{"formula": "orthorhombic RuW3Ni2Co2Al8", "sg": "Fmmm", "xc": "optB86b-vdW", "electronic density of states near the Fermi level (within about 0.4 eV) [states/eV per atom]": 0.650}
{"formula": "orthorhombic Ti2Pd2GaSb", "sg": "Ama2", "case": "P = 5 GPa", "xc": "HSE", "calculated Eg^dir [eV]": 0.929}
{"formula": "tetragonal MnCr", "sg": "P4/nmm", "xc": "PBEsol+SOC", "electronic density of states near the Fermi level (within about 0.2 eV) [states/eV per atom]": 1.286}
{"formula": "cubic Fe3Ge", "sg": "Fm-3m", "case": "ferromagnetic", "xc": "GGA-PBEsol", "a-axis length [Å]": 5.656, "theoretical density [g cm⁻³]": 8.815, "average nearest-neighbor distance [Å]": 2.449, "experiment": "Fe3Ge (Fm-3m): a = 5.77 Å (nanostructure, HAADF-STEM)"}